Simulation summary

SrSn2Se3 (10-10) surface in P-3m1, trigonal, 3.7 Å film | HSEsol | computed direct band gap 1.027 eV
scheelite-type lithium scandium tetrafluoride (001) surface, 10.0 Å film | HSE12s | computed direct band gap 9.195 eV
In3P2As (100) surface in C2, monoclinic, 18.9 Å film | r2SCAN | computed direct band gap 1.079 eV
NaAgIn2Te4 (100) surface in I-42m, tetragonal, 16.0 Å film | HISS | computed direct band gap 1.247 eV
GaBNP (11-20) surface in P3m1, trigonal, 9.5 Å film | r2SCAN | computed direct band gap 1.445 eV
AgHS in Aem2, orthorhombic, ultrathin sheet, 2 layers | HSE06+D3 | computed direct band gap 3.407 eV | harmonic average of the effective mass of holes over crystal directions 0.444 m₀
Ga3NPAs in Imm2, (100) surface, 3.7 Å film | HSE06 | computed direct band gap 1.367 eV
CdSn5Se6 in C2/m, (010) surface, 18.8 Å film | LAK | computed direct band gap 0.350 eV
BaAg4As2 (001) surface in P4_2/mnm, tetragonal, 4.3 Å film | HSE06 | computed direct band gap 1.599 eV
Cs2PdTe2 in Immm | HISS | computed direct band gap 2.271 eV | harmonic average of the effective mass of holes over crystal directions 0.625 m₀
calcium hexafluorotitanate (CaTiF6) in C2/m, monoclinic, (100)-oriented surface, 12.3 Å film | PBEsol | computed direct band gap 4.636 eV
rubidium hexafluorobismuthate (RbBiF6) in R-3, rhombohedral, (11-20)-oriented surface, 7.8 Å film | HISS | computed direct band gap 6.471 eV
sodium azide (NaN3) in R-3m, rhombohedral, (10-10)-oriented surface, 5.3 Å film | r2SCAN | computed direct band gap 2.207 eV
Zn2CdS3 (110) surface in Cmc2_1, orthorhombic, 11.7 Å film | HSE06@PBE | computed direct band gap 3.177 eV
Ca2SnTe3 (100) surface in Immm, orthorhombic, 8.9 Å film | r2SCAN | computed direct band gap 1.136 eV
Sn4TeS7 in P3m1 | r2SCAN | computed direct band gap 1.164 eV
Li6AsSb (11-20) surface in P-6m2, hexagonal, 9.0 Å film | HSE06 | computed direct band gap 1.348 eV
Rb2AgRhCl6 in P-3m1, (11-20) surface, 10.4 Å film | LDA | computed direct band gap 0.981 eV
CdSnS2 (10-10) surface in P6_3mc, hexagonal, 14.1 Å film | HSE06 (remark: doubtful: the cells may differ in a second way, such as a distortion that only some of them made, so their differences needn't come from the stated change) | computed direct band gap 1.751 eV
Gd2S3-type Sc2O3 in Pnma | HISS | computed direct band gap 4.860 eV [measured: Sc2O3 (Ia-3): band gap 6.0 eV (approximate)]
MgCdSSe in P4/mmm, (110) surface, 8.2 Å film | HISS | computed direct band gap 2.150 eV
KVSe2 (11-20) surface in P6_3/mmc, hexagonal, 8.7 Å film | r2SCAN (remark: doubtful: the gap is so narrow that the bands may be crossed or inverted) | computed direct band gap 0.376 eV
RbTlS (11-20) surface in P3m1, trigonal, 6.4 Å film | HISS | computed direct band gap 2.383 eV
GaAl3P2As2 (11-20) surface in P3m1, trigonal, 7.9 Å film | LDA | computed direct band gap 1.752 eV
lithium aluminum selenide (LiAlSe2) in Pna2_1, orthorhombic, (010)-oriented surface, 4.1 Å film | MGGAC | computed direct band gap 4.687 eV [measured: bulk LiAlSe2 (Pna21): band gap 3.6 eV (powder, optical band gap)]
AgGe2As3 (010) surface in Cc, monoclinic, 12.2 Å film | HSE06 | computed direct band gap 0.421 eV
BaMgY2O5 in Immm, orthorhombic | HSE06 | computed direct band gap 4.511 eV
RbAuTe (11-20) surface in P6_3/mmc, hexagonal, 7.0 Å film | HSE06 | computed direct band gap 2.213 eV
Ag5F3Br2 in C2/m, (100) surface, 5.1 Å film | HSEsol+SOC | computed direct band gap 2.482 eV
Sc2CrH6 (111) surface in Fm-3m, cubic, 3.7 Å film | HISS | computed direct band gap 1.652 eV
silver aluminium selenide (AgAlSe2) in R-3m, rhombohedral | r2SCAN | computed direct band gap 1.783 eV [measured: AgAlSe2 (chalcopyrite, I-42d): band gap 2.55 eV]
KYbS2, (11-20) film, about 8 Å thick, with Cs for the outermost K | HSEsol (remark: 4f levels left out) | computed direct band gap 3.257 eV